| compound | symmetry | case | theory | calculated direct gap E_g,dir [eV] | measured |
|---|---|---|---|---|---|
| ordered GaSe₀.₅S₀.₅ | - | 2D slab, -1% biaxial strain in its plane | HSE06@PBE | 3.599 | - |
| cadmium chloride | #115 | - | PBE0@PBE | 5.060 | CdCl2 (R-3m): band gap = 6.4 eV (single crystal, near-normal-incidence reflectance) |
| Ga₅InN₆ | #156 | +0.5% biaxial strain in the (0001) plane | r²SCAN | 1.196 | - |
| Co₂SbAsS₂ | #4 | +0.8% biaxial strain in the (001) plane | GGA-PBE | 0.641 | - |
| rutile germanium dioxide | - | - | r²SCAN | 1.854 | optical gap = 5.35 eV (rutile, direct-allowed transition) |
| Sc₄In₃YN₈ | #6 | +1.6% biaxial strain in the (001) plane, other dimensions held | HSE | 2.151 | - |
| LiAgCl₂ | #166 | -0.8% uniaxial strain along [1-100] | optB88-vdW | 3.077 | - |
| CdI2-type hafnium disulfide | - | -3.6% biaxial strain in the (0001) plane | GW (G₀W₀@PBE) | 2.372 | - |
| Sc5GaN6 | C2/m | on the lattice of Sc5InN6 | GGA-PBE | 0.813 | - |
| Mo₃S₅Te | - | 2D slab, +2% biaxial strain in its plane | GGA-PBEsol | 1.332 | - |
| Ge₄S₂TeSe | #6 | - | HSE | 1.291 | - |
| 2H-silicon carbide | #186 | started as wurtzite | GW (G₀W₀@PBE) | 4.957 | SiC (3C, F-43m): smallest direct gap = 6.0 eV (298 K) |
| Ge₂ZrHfO₆ | #38 | - | GGA-PBE | 3.045 | - |
| SbSBr | Pnma | +2.25% biaxial strain in the (001) plane, other dimensions held | PBE+D4 | 1.756 | unstrained SbSBr (Pnma): band gap = 2.2 eV |
| PbZrO3 | Amm2 | +2% uniaxial strain along [010] | HSE06@PBE | 3.989 | - |
| Sc2Ge2Te5 | P-3m1 | at 8 GPa | PBEsol0 | 1.203 | - |
| SnTi₃O₈ | #156 | - | GGA-PBEsol | 3.540 | - |
| cubic lithium iodide | - | - | HSE | 5.135 | band gap = 5.9 eV |
| SnPtSe₄ | - | 2D slab, +1% biaxial strain in its plane | HSE06@PBE | 1.885 | - |
| In₄Ga₄SSe₇ | #156 | at 2 GPa | HSE06@PBE | 1.170 | - |
| MgCo2O4 | Pmmn | - | HSE03 | 3.436 | - |
| sodium tellurate | #70 | - | PBE0@PBE | 4.877 | - |
| NaMgAs | #129 | - | GW (G₀W₀@PBE) | 1.602 | - |
| ordered Zr₀.₅Hf₀.₅O₂ | #115 | +2% biaxial strain in the (001) plane, other dimensions held | GW (G₀W₀@PBEsol) | 5.702 | - |
| MnIn2O4 | Fd-3m | -1.5% biaxial strain in the (001) plane | PBE+U | 0.947 | - |
| Ge₂Bi₃SbTe₈ | - | 2D slab, -3% biaxial strain in its plane | HSE06@PBE | 1.246 | - |
| Ga₂AlPAs₂ | #44 | +0.5% biaxial strain in the (001) plane | HSE06@PBE | 1.803 | - |
| scandium oxide | #167 | +2% uniaxial strain along [0001], other dimensions held | HSE | 6.150 | unstrained Sc2O3 (cubic, Ia-3): band gap = 6.0 eV |
| ordered Hf₀.₂₅Ti₀.₇₅O₂ | #21 | +4.5% biaxial strain in the (010) plane | PBE0 | 4.142 | - |
| gallium telluride | - | 2D slab, -0.5% biaxial strain in its plane | LDA | 1.539 | - |
| gallium nitride | - | -2% uniaxial strain along [0001] | HSE06@PBE | 3.263 | unstrained GaN (2H, P63mc): band gap = 3.4 eV |
| potassium tantalate | #148 | - | mBJ | 6.005 | KTaO3 (Pm-3m): smallest direct gap = 4.15 eV (295 K, spectroscopic ellipsometry) |